DFT results

(100) Al₂MgSe₄ surface (I4̄)
functional: r2SCAN+rVV10
surface energy γ: 0.73 J m⁻²

(100) spinel CdLu₂Se₄ surface
functional: r2SCAN+rVV10
remark: may be polar
surface energy γ: 0.81 J m⁻²

Nb₄BaO₃N₂ (I4/mmm)
functional: r²SCAN
magnetization M: 0.00 Bohr magnetons per atom

α-elemental mercury (R3̄m), spin-unpolarized
functional: r2SCAN+rVV10
average volume per atom: 24.9 Å3/atom
measured: Hg (R-3m): volume 23.35 Å³/atom (diffraction)

SnMg₃Li₂P₄ (P4̄2m)
functional: r²SCAN
ΔEf: -0.68 eV per atom

Ga₅NaS₈ (Cmc2₁)
functional: r2SCAN+rVV10
G-modulus: 16 GPa
Young's modulus (Y): 43 GPa

SnSc₃ (P6₃/mmc)
functional: r²SCAN
max. atomic moment: 0.57 Bohr magnetons
magnetization: 0.30 T
absolute DOS spin polarization at EF: 22 %
energy change from FM to the most stable non-FM ordering: 24 meV per magnetic atom

NiCu₂SiS₄ (Fmm2)
functional: HSE06
average volume per atom: 17.9 Å3/atom

(130) IrSc₃O surface (Cmcm)
functional: r²SCAN
surface energy γ: 1.28 J m⁻²

Ta2NiOs3Rh2 (P-4m2), (113) surface, no spin
functional: r²SCAN
surface energy γ: 3.02 J m⁻²

Sn₃CuNi₄Na₂ (I4/mmm)
functional: r2SCAN+rVV10
mass per unit volume: 6.67 g/cc
cohesive energy Ec: 3.77 eV per atom
electronic density of states at the Fermi level N(EF): 0.513 per eV per atom

AlGa₇Ca₄O₁₆ (Pm)
functional: HSE06
calculated E_gap: 5.25 eV

Sc₇Gd₆BaO₁₃F (R3)
functional: r²SCAN
remark: the magnetic order is undecided
magnetization M: 0.50 Bohr magnetons per atom

CdRh₂Co (Fm3̄m)
functional: r²SCAN
ΔEf: 0.05 eV per atom

Ga₃Ru₂Mn (P4/nmm)
functional: r²SCAN
average volume per atom: 13.7 Å3/atom

Pa₃Y₃Ge₂Si₉ (Pmm2), He interstitial defect (Heᵢ)
functional: r²SCAN
binding energy Eb of one inserted He atom: -1.02 eV
lattice volume expansion due to a single helium interstitial: 4.7 Å3
net spin moment change of the simulation cell after inserting one helium atom: 0.00 Bohr magnetons

hafnium pentatelluride (Cmcm)
functional: r2SCAN+D4
G-modulus: 12 GPa
Young's modulus (Y): 30 GPa

Hf₈O₁₅F₂ (P1̄)
functional: r²SCAN
G-modulus: 95 GPa
Young's modulus (Y): 240 GPa

(111) BiLuO₄ surface (P4/nbm)
functional: r2SCAN+rVV10
remark: a learned potential puts a cut that couldn't be used 0.12 J/m² lower
semilocal ionisation potential IP = E_vac − EV: 7.32 eV
electron affinity (semilocal DFT): 6.11 eV

LiHfPd2 (I4/mmm)
functional: r²SCAN
magnetization M: 0.00 Bohr magnetons per atom

(201) EuLaN₃ surface (Cmcm)
functional: r²SCAN
surface energy γ: 0.83 J m⁻²

SnKOF₃ (Pnma)
functional: r²SCAN
hole self-trapping energy: 1.40 eV
hole polaron level depth (ε_pol − E_VBM): 3.20 eV

RbNaCa2I6 (R-3)
functional: r2SCAN+rVV10
G-modulus: 5 GPa
Young's modulus (Y): 14 GPa

4H-SiC (P63mc), B on C's site
functional: r2SCAN+rVV10, against HSE06's band edges
acceptor charge transition level referenced to the VBM: 0.86 eV
deepest defect transition level, from the nearer of the VBM and CBM: 0.86 eV
E_peak of the acceptor emission: 2.07 eV
classical carrier capture barrier ΔEb: 4.81 eV